## CaSb2Br2 in R-3m
rev-vdW-DF2 results
atomic volume: 34.3 Å^3/atom

## γ-lanthanum metaborate
HSE06 results
calculated lowest direct bandgap: 7.36 eV
D_calc: 4.98 g/cc
expt.: LaB3O6 (monoclinic, C2/c): density = 4.18 g/cm³ (single crystal)

## BaS2 (barium disulfide) in C2/c
r2SCAN results
atomic volume: 29.8 Å^3/atom
expt.: volume = 29.04 Å³/atom (diffraction)

## actinium scandium aluminum oxide Ac2ScAlO6 in Fm-3m
r2SCAN+rVV10 results
atomic volume: 12.4 Å^3/atom